Computed values

We ran rVV10 on ScYGeO5 in C2/c and found that its CBM effective mass is 0.45 m_0.
When Zn4Mg3S7 in R3m is calculated with DFT (PBEsol) (remark: without LO-TO splitting), the highest Γ-point phonon frequency is 418 cm⁻¹.
We ran HSE06 hybrid DFT on InAg2PdCo in P3m1 and found that its mean atomic volume is 18.7 Å^3/atom.
When In6AlSb7 in R3m is calculated with PET-OMat-S (machine-learned potential), the compression modulus is 41 GPa.
We ran PET-OMat-S+D3(BJ) (machine-learned potential) on α-Bi2SeO5 in Aem2 (+0.8% biaxial strain in the (100) plane) and found that its softest optical mode frequency at q = 0 (negative if unstable) is -31.60 cm⁻¹.
When Sr2NaKBr6 in R3 is calculated with r2SCAN meta-GGA, the softest optical mode frequency at q = 0 (negative if unstable) is 44.65 cm⁻¹.
When ZnSr2Mg in P4/mmm is calculated with MACE-MPA-0 (machine-learned potential), the elastic stiffness coefficient c44 is 22.23 GPa, the Poisson's ratio νH in the Hill approximation is 0.221, the longitudinal sound velocity vl (polycrystalline) is 3.783 km s⁻¹, the polycrystalline shear wave velocity is 2.264 km s⁻¹ and the ΘD (elastic) is 231.8 K.
We ran HISS+SOC on CsIBr6 in R-3m and found that its theoretical electronic band gap is 1.61 eV.
When RuAl2 in Fm-3m is calculated with DFT-LDA (remark: without LO-TO splitting), the highest Γ-point phonon frequency is 331 cm⁻¹.
When NH4Cl in P-43m is calculated with r2SCAN+D4, the ω_max(Γ) of the simulation cell is 3215 cm⁻¹.
When HgNb3 in Pm-3n is calculated with DFT (PBEsol), the softest optical mode frequency at q = 0 (negative if unstable) is 74.33 cm⁻¹.
When MgVO3 in Cmcm (-0.8% biaxial strain in the (100) plane) is calculated with PET-OMat-S (machine-learned potential), the mean atomic volume is 14.3 Å^3/atom. When unstrained MgVO3 (Cmmm) is measured, the volume is 13.88 Å³/atom (diffraction).
When 4H hexagonal silver (-2.4% uniaxial strain along [11-20]) is calculated with DFT-LDA (remark: without LO-TO splitting), the highest Γ-point phonon frequency is 210 cm⁻¹.
We ran PET-MAD-S 1.6 (machine-learned potential) on NaCsSeF6 in P312 (+2% biaxial strain in the (0001) plane, other dimensions held) and found that its elastic strain energy is 2.616 meV per atom and its average in-plane normal stress (+ tensile, − compressive) is 0.993 GPa.
We ran DFT (PBEsol) on Zr3NiO in Cmcm (remark: without LO-TO splitting) and found that its highest Γ-point phonon frequency is 432 cm⁻¹.
We ran PET-OMat-S (machine-learned potential) on YTaGe in P4/nmm and found that its formation energy per atom is -0.61 eV atom⁻¹.
We ran DFT (PBEsol) on AlBN2 in R3m (+1.5% uniaxial strain along [0001]) (remark: without LO-TO splitting) and found that its highest Γ-point phonon frequency is 1126 cm⁻¹.
When Ga2AlMo3Sb3 in Fmm2 (-2.4% biaxial strain in the (100) plane) is calculated with HISS, the density of states within about 0.2 eV of the Fermi energy is 0.045 states/eV per atom, the elastic strain energy is 27.71 meV per atom and the average in-plane normal stress (+ tensile, − compressive) is -11.77 GPa.
We ran Stillinger-Weber (force field) on Zn3SeTe2 in I-4m2 and found that its softest optical mode frequency at q = 0 (negative if unstable) is 74.03 cm⁻¹.
When anatase-type ZrO2 in I41/amd (+1.2% biaxial strain in the (110) plane) is calculated with PET-OMat-S (machine-learned potential), the elastic strain energy is 2.240 meV per atom and the average in-plane normal stress (+ tensile, − compressive) is 2.033 GPa.
When CsAg2Cl3 in Immm is calculated with DFT (PBEsol), the compression modulus is 29 GPa.
We ran TASK on MgSr2Se3 in Immm (on the lattice of Ca2MgSe3) and found that its theoretical direct gap Eg,dir is 3.797 eV.
We ran EAM (force field) on Ag4PtPd4 in I4/mmm (-1% uniaxial strain along [001]) (remark: without LO-TO splitting) and found that its highest Γ-point phonon frequency is 178 cm⁻¹.
We ran DFT (PBEsol) on GaAlIn2N3Sb in Cm (remark: doubtful) and found that its density of states within about 0.2 eV of the Fermi energy is 0.244 states/eV per atom.